Computed values

r2SCAN predicts that MnFe$_3$Ga$_2$ [Cmmm] has a formation energy from the elements of -0.09 eV per atom.

r2SCAN gives Rb$_2$HfW$_3$O$_{12}$ [R$\bar{3}$m] a clamped-ion permittivity ε$_∞$ computed with the r2SCAN functional of 4.68.

r2SCAN+rVV10, against HSE06's band edges predicts that Li on Mg's site in Mg3ZnTe4 [P-43m] has an acceptor level above the VBM of 0.58 eV and a min(E$_T$ − E$_V$, E$_C$ − E$_T$) for the deepest defect level of 0.58 eV.

r2SCAN predicts that the (0001) facet of SrBi$_2$Te$_4$ [R$\bar{3}$m] has a specific surface energy of 0.04 J/m^2.

r2SCAN predicts that DyPtAs [P6$_3$/mmc] has a formation energy from the elements of -1.39 eV per atom.

RPA on RPBE's orbitals, for r2SCAN+rVV10's lowest face gives B2 HfRu [Pm$\bar{3}$m] a surface energy in the random phase approximation of 2.81 J/m^2.

HSE06 predicts that ordered Mg$_{0.8}$Hg$_{0.2}$S [R3m] has a calculated E$_{gap}$ of 2.32 eV.

r2SCAN, for its lowest face predicts that Sc$_5$Ge$_2$Sb$_2$ [Cmce] has an E$_{surf}$ of 0.72 J/m^2 and a WF of 4.55 eV.

PBEsol gives Zr$_{15}$GeO$_{32}$ [P1] a cell volume per atom of 11.0 Å³ per atom.

r2SCAN predicts that the (112) surface of LiAlO2 [I-42d] has a specific surface energy of 1.87 J/m^2.

HSE06+TS (on r2SCAN+rVV10's structures) gives GaGeSe [R-3m] (scheme: MBD-FI, parts: layers) a HSE06+TS exfoliation energy of 20.1 meV/Å².

When NaSmGeO4 (Pna21) is measured, the density is 5.13 g/cm³ (single crystal, X-ray density, X-ray diffraction). r2SCAN gives NaSmGeO$_4$ [Pnma] a ρ$_{calc}$ of 5.06 g/cm3 and an E$_{hull}$ (compound itself excluded from the hull) of -24 meV atom⁻¹.

PBEsol gives the (0001) facet of KCu$_4$Sb$_2$ [R$\bar{3}$m] an E$_{vac}$ − E$_F$ of 1.41 eV.

r2SCAN+rVV10 gives ordered In$_{0.5}$Al$_{0.5}$Sb [P$\bar{4}$m2] a magnetization M of 0.00 Bohr magnetons per atom.

Experiment gives BiCd2VO6 (Cmc21) a band gap of 2.78 eV (powder, 295 K, diffuse reflectance). HSE06 gives BiCd2VO6 [Cmc21] a calculated direct gap E$_g$^dir of 3.56 eV.

r2SCAN predicts that ThTiSi$_3$ [P6$_3$/mmc] has an average energy of a set of vacancies of 1.77 eV.